First-principles data

| compound | space group | system | expt. | method | remark | result |
|---|---|---|---|---|---|---|
| wurtzite-stannite copper zinc germanium sulfide | Pmn2<sub>1</sub> | Cl at the S position (Cl<sub>S</sub>) (site 1 of 3), sublattice concentration 1/16 | undoped Cu2ZnGeS4 (Pmn21): band gap = 2.07 eV (10 K, polarized absorption) | DFT-HSE06 | doubtful | theoretical largest E<sub>g</sub> near the Fermi energy 0.936 eV |
| Hf<sub>3</sub>GeO<sub>8</sub> | P2/m | neutral O self-interstitial (O<sub>i</sub>), 24 atoms per supercell | - | DFT-PBEsol | - | theoretical largest E<sub>g</sub> near the Fermi energy 3.123 eV; theoretical highest occupied to lowest unoccupied eigenvalue gap 3.123 eV |
| Cs<sub>2</sub>SnSb<sub>2</sub> | C2/c | neutral Sb monovacancy (V<sub>Sb</sub>), 30 atoms per supercell | - | DFT-r2SCAN | doubtful | theoretical largest E<sub>g</sub> near the Fermi energy 0.388 eV |
| HZn<sub>2</sub>BO<sub>4</sub> | P2<sub>1</sub> | neutral B monovacancy (V<sub>B</sub>), 32 atoms per supercell | undoped HZn2BO4 (P21): band gap = 5.33 eV (powder, 295 K, diffuse reflectance) | DD-r²SCANH | doubtful | theoretical largest E<sub>g</sub> near the Fermi energy 5.607 eV |
| red lead | P4<sub>2</sub>/mbc | Fe at the Pb position (Fe<sub>Pb</sub>) (3-fold site), sublattice concentration 1/12 | undoped Pb3O4 (red lead, P42/mbc): band gap = 2.14 eV | DFT-HSE06 | doubtful | theoretical largest E<sub>g</sub> near the Fermi energy 1.512 eV |
| Li<sub>2</sub>Mg<sub>2</sub>BiAs | P-4m2 | Cd at the Mg position (Cd<sub>Mg</sub>), sublattice concentration 1/8 | - | DFT-HSE06 | - | theoretical largest E<sub>g</sub> near the Fermi energy 0.994 eV; theoretical highest occupied to lowest unoccupied eigenvalue gap 0.994 eV |
| PtS | P42/mmc | - | band gap = 0.64 eV (tetragonal, B17, polycrystal, thermal gap, p-type) | TASK | - | theoretical largest E<sub>g</sub> near the Fermi energy 1.051 eV; theoretical highest occupied to lowest unoccupied eigenvalue gap 1.051 eV |
| CaMgAsO<sub>4</sub>F | C2/c | P at the O position (P<sub>O</sub>) (3-fold site), P doping level: 12.5% | - | DFT-HSE06 | - | theoretical largest E<sub>g</sub> near the Fermi energy 2.014 eV; theoretical highest occupied to lowest unoccupied eigenvalue gap 1.484 eV; total spin magnetic moment of the cell 1 Bohr magnetons; largest local magnetic moment (spin contribution) 0.410 Bohr magnetons |
| chalcopyrite magnesium germanium phosphide | - | vanadium at the Mg position, sublattice concentration 1/8 | undoped MgGeP2 (sphalerite, F-43m): band gap = 2.0 eV | DFT-HSE06 | - | theoretical largest E<sub>g</sub> near the Fermi energy 1.126 eV; theoretical highest occupied to lowest unoccupied eigenvalue gap 0.000 eV; total spin magnetic moment of the cell 3 Bohr magnetons; largest local magnetic moment (spin contribution) 2.466 Bohr magnetons |
| lithium hydrogen selenide | Cc | As at the Se position (As<sub>Se</sub>), sublattice concentration 1/24 | - | HISS | - | theoretical largest E<sub>g</sub> near the Fermi energy 2.564 eV; theoretical highest occupied to lowest unoccupied eigenvalue gap 2.564 eV; total spin magnetic moment of the cell 1 Bohr magnetons |
| SrIn2SnO6 | R3 | - | - | DFT-HSE06 | - | theoretical largest E<sub>g</sub> near the Fermi energy 3.014 eV; theoretical highest occupied to lowest unoccupied eigenvalue gap 3.014 eV |
| PbCd3SSe3 | Pmm2 | - | - | DD-r²SCANH | - | theoretical largest E<sub>g</sub> near the Fermi energy 1.887 eV; theoretical highest occupied to lowest unoccupied eigenvalue gap 1.887 eV |
| Y<sub>3</sub>Sc<sub>4</sub>N<sub>7</sub> | Immm | - | - | DD-r²SCANH | - | theoretical largest E<sub>g</sub> near the Fermi energy 0.986 eV; theoretical highest occupied to lowest unoccupied eigenvalue gap 0.986 eV |
| MgMnBi<sub>2</sub>S<sub>4</sub>Cl<sub>2</sub> | C2/m | neutral S monovacancy (V<sub>S</sub>) (4-fold site), 30 atoms per supercell | - | DD-r²SCANH | not the ground state | theoretical largest E<sub>g</sub> near the Fermi energy 1.792 eV; theoretical highest occupied to lowest unoccupied eigenvalue gap 1.792 eV; total spin magnetic moment of the cell 15 Bohr magnetons; largest local magnetic moment (spin contribution) 4.532 Bohr magnetons |
| palmierite-type Ba<sub>3</sub>Nb<sub>2</sub>O<sub>8</sub> | R-3m | - | - | DFT-r2SCAN | - | theoretical largest E<sub>g</sub> near the Fermi energy 5.268 eV; theoretical highest occupied to lowest unoccupied eigenvalue gap 5.268 eV |
| Al<sub>6</sub>AsSb<sub>5</sub> | Cm | neutral antisite Sb on the Al sublattice (Sb<sub>Al</sub>) (site 3 of 6), 48 atoms per supercell | - | MN15 | doubtful | theoretical largest E<sub>g</sub> near the Fermi energy 1.662 eV |
| Ag<sub>2</sub>AlAsS<sub>4</sub> | P1 | - | - | DSH | - | theoretical largest E<sub>g</sub> near the Fermi energy 2.053 eV; theoretical highest occupied to lowest unoccupied eigenvalue gap 2.053 eV |
| FeSeS | P2<sub>1</sub>/c | P at the S position (P<sub>S</sub>), sublattice concentration 1/8 | - | DFT-HSE06 | - | theoretical largest E<sub>g</sub> near the Fermi energy 1.275 eV; theoretical highest occupied to lowest unoccupied eigenvalue gap 1.275 eV; total spin magnetic moment of the cell 1 Bohr magnetons; largest local magnetic moment (spin contribution) 1.362 Bohr magnetons |
| Cs<sub>2</sub>Sn<sub>2</sub>O<sub>3</sub> | R-3m | Ba at the Cs position (Ba<sub>Cs</sub>) (site 2 of 2), Ba doping level: 25% | - | DFT-HSE06 | - | theoretical largest E<sub>g</sub> near the Fermi energy 1.142 eV; theoretical highest occupied to lowest unoccupied eigenvalue gap 0.000 eV |
| ramsdellite titanium dioxide | - | Ag at the Ti position (Ag<sub>Ti</sub>), sublattice concentration 1/8 | undoped TiO2 (anatase, I41/amd): band gap = 3.2 eV | DFT-HSE06 | - | theoretical largest E<sub>g</sub> near the Fermi energy 1.708 eV; theoretical highest occupied to lowest unoccupied eigenvalue gap 1.708 eV; total spin magnetic moment of the cell 1 Bohr magnetons; largest local magnetic moment (spin contribution) 0.495 Bohr magnetons |
| In7P3As4 | R3 | Sn substituting for As (site 2 of 2), 1 in 8 | - | DFT-HSE06 | - | theoretical largest E<sub>g</sub> near the Fermi energy 0.400 eV; theoretical highest occupied to lowest unoccupied eigenvalue gap 0.000 eV |
| SrTaNO<sub>2</sub> | Pm | neutral Ta monovacancy (V<sub>Ta</sub>) (next to 3 N and 3 O), 30 atoms per supercell | undoped SrTaNO2 (tetragonal perovskite, I4/mcm): band gap = 2.1 eV (powder, diffuse reflectance) | DFT-HSE06 | - | theoretical largest E<sub>g</sub> near the Fermi energy 1.439 eV; theoretical highest occupied to lowest unoccupied eigenvalue gap 1.439 eV; total spin magnetic moment of the cell 1 Bohr magnetons; largest local magnetic moment (spin contribution) 0.331 Bohr magnetons |
| CdZn<sub>5</sub>O<sub>6</sub> | Cm | - | - | TASK | - | theoretical largest E<sub>g</sub> near the Fermi energy 1.581 eV; theoretical highest occupied to lowest unoccupied eigenvalue gap 1.581 eV |
| CsFeMo2O8 | P-3 | neutral Cu interstitial, 36-atom cell | - | optPBE-vdW | not the ground state | theoretical largest E<sub>g</sub> near the Fermi energy 0.850 eV; theoretical highest occupied to lowest unoccupied eigenvalue gap 0.000 eV |